{"formula": "silica", "sg": "P6222, No. 180", "case": "-0.5% uniaxial strain along [0001]", "xc": "Vashishta (force field)", "mean atomic volume [Å^3/atom]": 13.3, "experiment": "unstrained SiO2 (P6222): volume 13.23 Å³/atom (diffraction)"}
{"formula": "MgZnAl4O8", "sg": "Cm, No. 8", "case": "-0.75% biaxial strain in the (001) plane", "xc": "SevenNet-l3i5 (machine-learned potential)", "mean atomic volume [Å^3/atom]": 10.0}
{"formula": "TiZrO4", "sg": "Cmmm, No. 65", "xc": "PW91", "mean atomic volume [Å^3/atom]": 11.8}
{"formula": "CdGe2SnTe5", "sg": "P3m1, No. 156", "xc": "rev-vdW-DF2", "mean atomic volume [Å^3/atom]": 28.7}
{"formula": "ZrTaSiPb", "sg": "Pmmm, No. 47", "case": "at 12 GPa", "xc": "GGA-PBE", "mean atomic volume [Å^3/atom]": 18.4}
{"formula": "A15 Nb3Sb", "case": "-1.6% biaxial strain in the (001) plane", "xc": "GGA-PBEsol", "mean atomic volume [Å^3/atom]": 17.6, "experiment": "unstrained Nb3Sb (Pm-3n): volume 18.19 Å³/atom (diffraction)"}
{"formula": "Ga3AlAs4", "sg": "P1, No. 1", "case": "Cm order with 42% unlike pairs", "xc": "PET-OMat-S (machine-learned potential)", "mean atomic volume [Å^3/atom]": 23.7}
{"formula": "CuGaSi", "sg": "P42/mmc, No. 131", "xc": "PET-OMat-S (machine-learned potential)", "mean atomic volume [Å^3/atom]": 16.2}
{"formula": "FeCo3", "sg": "Cmmm, No. 65", "case": "+1.2% biaxial strain in the (001) plane", "xc": "MEAM (force field)", "mean atomic volume [Å^3/atom]": 11.5}
{"formula": "rocksalt sodium bromide", "sg": "Fm-3m, No. 225", "case": "-3.6% biaxial strain in the (001) plane", "xc": "GGA-PBEsol", "mean atomic volume [Å^3/atom]": 24.7, "experiment": "unstrained NaBr (Fm-3m): volume 26.64 Å³/atom (diffraction)"}
{"formula": "rocksalt rubidium iodide", "sg": "Fm-3m, No. 225", "case": "at 1.5 GPa", "xc": "PET-OMAD-S (machine-learned potential)", "mean atomic volume [Å^3/atom]": 43.6, "experiment": "RbI (Fm-3m) at ambient pressure: volume 49.21 Å³/atom (diffraction)"}
{"formula": "HfSnSi2O8", "sg": "P2", "case": "+2% biaxial strain in the (010) plane", "xc": "PET-OMAD-S (machine-learned potential)", "mean atomic volume [Å^3/atom]": 11.2}
{"formula": "ZrTiSi4", "sg": "F222, No. 22", "xc": "PET-OMat-S (machine-learned potential)", "mean atomic volume [Å^3/atom]": 15.5}
{"formula": "Ba2SrTi3O9", "sg": "P4mm", "xc": "SevenNet-0 (machine-learned potential)", "mean atomic volume [Å^3/atom]": 13.2}
{"formula": "Pb2HfSnO6", "sg": "P4/mmm, No. 123", "xc": "MACE-MPA-0 (machine-learned potential)", "mean atomic volume [Å^3/atom]": 14.2}
{"formula": "Sn4S3Se", "sg": "Cmmm", "xc": "PET-OMat-S (machine-learned potential)", "mean atomic volume [Å^3/atom]": 25.7}